DFT (PBEsol) gives Cd₃Zn₃Se₅Te in P3m1 ((0001) biaxial strain, ε = -0.8%) a strain-induced change in total energy of 1.230 meV atom⁻¹ and an average in-plane stress (σxx + σyy)/2 (tensile > 0) of -0.778 GPa.
MACE-MPA-0 (machine-learned potential) predicts that Na4HgP2 in R-3m has a formation energy per atom of -0.36 eV per atom.
As measured, unstrained MnSi (B20, P213) has an ordered moment of 0.4 μB (for Mn, approximate, low-temperature helical phase). r2SCAN meta-GGA gives B20 MnSi in P213 (+1.5% uniaxial strain along [001]) an electronic density of states near the Fermi level (within about 0.2 eV) of 0.261 states/eV per atom, a spin polarization near the Fermi level of -45.04 % and a largest local spin magnetic moment μ_spin of 2.281 μB.
HSE06 hybrid DFT predicts that Ti₂MoGe₆ (titanium molybdenum germanide) in C222 (+1% equibiaxial strain in (001), other strain components zero) has a computed band-gap energy of 0.00 eV.
r2SCAN meta-GGA gives Ce2SeH4 in R-3m an electronic density of states near the Fermi level (within about 0.2 eV) of 0.883 states/eV per atom, a spin polarization near the Fermi level of 99.90 % and a largest local spin magnetic moment μ_spin of 0.948 μB.
PBE0 predicts that CuReO₄ (copper rhenium oxide) in I4₁cd has a computed band-gap energy of 3.72 eV.
Experiment gives KLuS2 (R-3m) a volume of 24.61 Å³/atom (301 K, diffraction). r2SCAN meta-GGA gives KLuS₂ (potassium lutetium sulfide) in R3̄m a V/N of 24.7 Å³ per atom.
DFT (PBEsol) predicts that PdAlSn intermetallic in P4mm (under 4 GPa) has a V/N of 17.3 Å³ per atom.
r2SCAN+rVV10 gives SnW₂Se₄Te₂ in P3m1 an electronic density of states near the Fermi level (within about 0.2 eV) of 0.190 states/eV per atom.
HSE06 hybrid DFT gives NaTaF₆ (sodium tantalum fluoride) in Fm3̄m ((111) biaxial strain, ε = +3%) a computed minimum vertical band gap of 8.579 eV, a strain-induced change in total energy of 1.770 meV atom⁻¹ and an average in-plane stress (σxx + σyy)/2 (tensile > 0) of 0.650 GPa.
OFR2 predicts that CaSb₂RuO₆ in R3 (ε = -4.5% along [0001], all other strain components zero) has a total magnetic moment per atom of 0.20 Bohr magnetons per atom.
DFT (PBEsol) predicts that Cr₅Sn intermetallic in Cmmm has a V/N of 12.6 Å³ per atom.
DFT (PBEsol) predicts that NaAuSe2 in C2/m has an electronic density of states near the Fermi level (within about 0.2 eV) of 0.133 states/eV per atom and a ⟨vF⟩ of 6.923 10⁵ m/s.
r2SCAN meta-GGA predicts that In₃AlO₆ (indium aluminum oxide) in Cmc2₁ has an average electron effective mass of 0.22 m_e.
rev-vdW-DF2 gives TiReTe4 in Pmmn an electronic density of states near the Fermi level (within about 0.4 eV) of 0.525 states/eV per atom.
HSE03 predicts that LiFeI₄ (lithium iron iodide) in P2/m (opposite spins on successive (010) layers) has a computed band-gap energy of 1.17 eV.